{"formula": "K₂ZnCdO₃", "sg": "P2₁", "xc": "PBEsol", "mean bond length at the Cd site for 4-fold coordination [Å]": 2.208, "mean bond length at the Zn site for 4-fold coordination [Å]": 1.996}
{"formula": "MgO", "sg": "Fm-3m", "xc": "LDA", "volume per atom [A^3/atom]": 9.1, "lab value": "volume = 9.33 Å³/atom (298 K, diffraction)"}
{"formula": "MgCdSe2", "sg": "Pmn21", "case": "(110) surface, 7.6 Å film", "xc": "PBE", "VBM depth below vacuum [eV]": 5.52}
{"formula": "ordered ZnS₀.₈Se₀.₂", "sg": "Imm2", "xc": "Stillinger-Weber (force field)", "elastic-constant Debye temperature TD [K]": 311.2}